{"compound": "normal spinel zinc iron oxide", "method": "DFT (PBEsol)", "remark": "not the ground state", "mass density [g/cm³]": 5.551, "mean distance to the closest neighbouring atom [angstrom]": 1.967, "lattice constant a [angstrom]": 8.325, "mean Zn–neighbor distance (4 nearest neighbors) [angstrom]": 1.955, "experimental value": "density = 5.21 g/cm³ (franklinite), a = 8.449 Å (powder, 295 K, X-ray diffraction)"}
{"compound": "Sn2Ge3Se3Te2", "space_group": "Cm, #8", "system": "neutral germanium vacancy (VGe) (site 1 of 3), 30-atom cell, from the pure elements", "method": "MACE-MPA-0 (machine-learned potential)", "defect formation enthalpy ΔHf [eV]": 0.2}
{"compound": "rock-salt lead monoselenide", "space_group": "Fm-3m, #225", "method": "TPSS", "mean atomic volume [Å3/atom]": 30, "experimental value": "volume = 28.45 Å³/atom (120 K, diffraction)"}
{"compound": "ZrPI", "system": "neutral zirconium vacancy (VZr) in a sheet, 36-atom cell, from the pure elements", "method": "DFT (PBEsol)", "defect formation enthalpy ΔHf [eV]": 4.4}
{"compound": "In3NP2(11-20) surface", "space_group": "P3m1, #156", "system": "7.9 Å film", "method": "HSE06+D3(BJ)", "electron affinity (EA) [eV]": 4.3}
{"compound": "GeSb2S2Te2", "space_group": "R3m, #160", "system": "sheet, 2 layers", "method": "HSE06 hybrid DFT", "remark": "doubtful: the step to a band edge, which was taken from another method's bands, may not hold here", "calculated bandgap energy [eV]": 0.0}
{"compound": "TiWO5", "space_group": "Pmn21", "system": "(100) surface, 3.8 Å film", "method": "r2SCAN meta-GGA", "electron affinity (EA) [eV]": 4.2}
{"compound": "Au3AgIn", "space_group": "P3m1, #156", "method": "PET-MAD-S 1.6 (machine-learned potential)", "elastic constant C11 [GPa]": 88.49, "elastic constant C12 [GPa]": 100.1, "elastic constant C13 [GPa]": 67.33, "elastic constant C33 [GPa]": 132.8, "elastic constant C44 [GPa]": 9.76}
{"compound": "Sn3Si2GeO12", "space_group": "P2", "method": "DFT (PBEsol)", "remark": "doubtful", "hole effective mass (harmonic mean over directions) [m₀]": 4.553}
{"compound": "NiCuSe2S2(110) surface", "space_group": "P2/m, #10", "system": "5.8 Å film", "method": "PET-OMat-S (machine-learned potential)", "surface formation energy [J/m²]": 0.1}
{"compound": "WMoS2Se2", "space_group": "P3m1, #156", "system": "nitrogen dopant on a sulfur site (NS) (next to 3 W), 1 in 8", "method": "PBE+D3(BJ)", "energy of substitution [eV]": 1.7}
{"compound": "chalcopyrite BeSiN2", "space_group": "I-42d", "system": "(110) surface, 5.8 Å film", "method": "HSE06 hybrid DFT", "electron affinity (EA) [eV]": 2.8}
{"compound": "Al2NP(11-20) surface", "space_group": "P3m1, #156", "system": "8.7 Å film", "method": "DFT (PBE)", "surface formation energy [J/m²]": 0.3}
{"compound": "HfO2 (hafnium(IV) oxide)", "space_group": "P42/nmc, #137", "system": "(101) surface, 8.8 Å film", "method": "r2SCAN meta-GGA", "electron affinity (EA) [eV]": 2.3, "experimental value": "HfO2 (phase not stated): electron affinity = 2.5 eV"}
{"compound": "L10 NiCu(110) surface", "system": "14.0 Å film", "method": "DFT (PBEsol)", "surface formation energy [J/m²]": 2.3}
{"compound": "GeSiN2O", "space_group": "Cm, #8", "system": "neutral germanium vacancy (VGe), under -2.25% of biaxial strain in the (100) plane (on the ordered crystal's own axes), 30-atom cell", "method": "LAK", "net μ_spin per cell [μB]": 4, "maximum spin magnetic moment on a single atom [μB]": 0.649}
{"compound": "K4SeS", "space_group": "P4/mmm, #123", "method": "r2SCAN meta-GGA", "Debye temperature from elastic constants [K]": 212.3}
{"compound": "wurtzite magnesium telluride(11-20) surface", "system": "11.4 Å film", "method": "DFT-LDA", "valence band maximum below the vacuum level [eV]": 6.1}
{"compound": "Cs5ClBr4", "space_group": "I4/m, #87", "method": "DFT (PBEsol)", "remark": "without LO-TO splitting", "highest Γ-point phonon frequency [cm-1]": 101}
{"compound": "AuAlTe2(11-20) surface", "space_group": "R3m, #160", "system": "8.9 Å film", "method": "DFT (PBEsol)", "valence band maximum below the vacuum level [eV]": 5.3}
{"compound": "ZrHf2TiO8", "space_group": "P-1, #2", "method": "HSE06 hybrid DFT", "remark": "doubtful: it includes the strain energy of another functional's geometry", "formation energy referenced to the C2/m phases of ZrTi3O8 and ZrHf3O8 [meV/atom]": 13.08}
{"compound": "Ga3AlP4", "space_group": "Amm2, #38", "method": "DFT (PBEsol)", "mass density [g/cm³]": 3.703, "mean distance to the closest neighbouring atom [angstrom]": 2.357, "lattice constant a [angstrom]": 3.852, "unit-cell edge length b [angstrom]": 7.702, "unit-cell parameter c [angstrom]": 10.89, "mean Ga–neighbor distance (4 nearest neighbors) [angstrom]": 2.357}
{"compound": "HfSSe", "space_group": "P3m1", "system": "sheet, 1 layer", "method": "PBE+D3(BJ)", "valence band maximum below the vacuum level [eV]": 5.7}
{"compound": "B3 aluminium arsenide", "method": "r2SCAN+D3(BJ)", "calculated width of the largest electronic gap close to EF [eV]": 1.848, "calculated E_LUMO − E_HOMO [eV]": 1.848, "experimental value": "band gap = 2.16 eV (approximate)"}
{"compound": "ZrO2 (zirconium(IV) oxide)", "space_group": "P42/nmc, #137", "system": "(100) surface, 7.2 Å film", "method": "DFT (PBE)", "valence band maximum below the vacuum level [eV]": 5.8}
{"compound": "WMoSi4", "space_group": "C2/m", "system": "(100) surface, 7.8 Å film", "method": "DFT (PBEsol)", "work function [eV]": 4.5}
{"compound": "NaCrS2", "space_group": "R-3m", "system": "P substituting for S, under -3% of biaxial strain in the (0001) plane, 1 in 14", "method": "DFT (PBEsol)", "energy of substitution [eV]": 1.9}
{"compound": "HfTiO4 (hafnium titanate)", "space_group": "P21/m, #11", "system": "(010) surface, 3.6 Å film", "method": "SevenNet-l3i5 (machine-learned potential)", "surface formation energy [J/m²]": 0.5}
{"compound": "Sn2GeSiO8", "space_group": "Cmm2, #35", "method": "PBE0@PBE", "calculated width of the largest electronic gap close to EF [eV]": 4.058, "calculated E_LUMO − E_HOMO [eV]": 4.058}
{"compound": "BiSb5Te6", "space_group": "P3m1, #156", "system": "silicon dopant on an antimony site (SiSb) (site 3 of 5), 1 in 15", "method": "PBE+D3(BJ)", "lattice constant a [angstrom]": 4.280, "unit-cell parameter c [angstrom]": 23.41, "mean dopant–neighbour distance over the 6 closest atoms [angstrom]": 2.926, "change in cell volume per atom [%]": -1.445}
{"compound": "Ba2HfTaO6", "space_group": "P4/mmm, #123", "system": "chlorine dopant on an oxygen site (ClO) (next to 1 Hf and 1 Ta), 1 in 18", "method": "DFT-LDA", "DOS near EF (about ±0.4 eV) [states/eV per atom]": 0.197}
{"compound": "GaAl2As3(11-20) surface", "space_group": "P3m1, #156", "system": "4.0 Å film", "method": "PET-OMAD-S+D3(BJ) (machine-learned potential)", "surface formation energy [J/m²]": 0.9}